formula & space group & system & theory & result & experiment \\
\hline
ceria (CeO$_2$) & Fm$\bar{3}$m & +4.5% shear deformation between [001] and [110] & optB88-vdW & calculated direct band gap 1.142 eV & unstrained CeO2 (cubic fluorite, Fm-3m): smallest direct gap = 3.27 eV (powder, UV-vis absorption) \\
Sc$_3$BiSeTe$_5$ & Cm & under biaxial strain of +2% in the (100) plane & M05-2X & calculated direct band gap 3.569 eV & - \\
LiTlCl$_2$ & Cmcm & under biaxial strain of -3% in the (010) plane & GGA-PBEsol & calculated direct band gap 3.511 eV & - \\
ScInZnSe3 & Cmcm & +2% biaxial strain in the (010) plane, other dimensions held & r2SCANh & calculated direct band gap 2.051 eV; strain energy 6.017 meV atom⁻¹; mean in-plane stress σ$_∥$ (positive = tensile) 1.851 GPa & - \\
Ba$_3$MoO$_6$ & C2/m & under biaxial strain of -1% in the (010) plane & SCAN+rVV10 & calculated direct band gap 2.776 eV & - \\
GaNbO$_4$ & F$\bar{4}$3m & uniaxial strain ∥ [110]: +0.75% & r2SCANh & calculated direct band gap 6.416 eV & - \\
Al$_4$SbP$_3$ & Amm2 & - & r2SCAN0 & calculated direct band gap 1.988 eV & - \\
In$_4$AsPSb$_2$ & I$\bar{4}$ & under uniaxial strain of +2% in the [001] direction, other dimensions fixed & Hartree-Fock & calculated direct band gap 5.399 eV & - \\
Ba$_3$SrNb$_2$O$_9$ & P$\bar{3}$m1 & uniaxial strain ∥ [11$\bar{2}$0]: +3% & GW (G₀W₀@HSE06) & calculated direct band gap 4.942 eV & - \\
ScSbSeTe$_2$ & C2/m & - & HSE06+D3(BJ) & calculated direct band gap 1.151 eV; direction-averaged hole mass m$_h$ (harmonic mean) 0.261 m0 & - \\
cubic Ca$_2$Sn & - & uniaxial strain ∥ [001]: -1% & DD-RSH-CAM & calculated direct band gap 1.104 eV & unstrained Ca2Sn (Pnma): band gap = 0.9 eV (298 K) \\
BaCa$_3$Te$_4$ & P4/mmm & - & HSE06 & calculated direct band gap 2.214 eV & - \\
AgCd$_2$InS$_4$ & I$\bar{4}$2m & pressurized to 3 GPa & evGW0@PBEsol & calculated direct band gap 1.656 eV & - \\
WMo$_3$Se$_4$Te$_4$ & P3m1 & +1.12% shear deformation between [1$\bar{1}$00] and [11$\bar{2}$0] & HSE06+D3(BJ) & calculated direct band gap 0.792 eV & - \\
Be$_3$MgSeTe$_3$ & R3m & under uniaxial strain of -2.4% in the [0001] direction, other dimensions fixed & HSE06 & calculated direct band gap 2.547 eV; strain energy 5.595 meV atom⁻¹; σ (uniaxial, tension positive) -3.238 GPa & - \\
AlB$_4$N$_5$ & R3m & pressurized to 20 GPa & HSE06 & calculated direct band gap 5.412 eV & - \\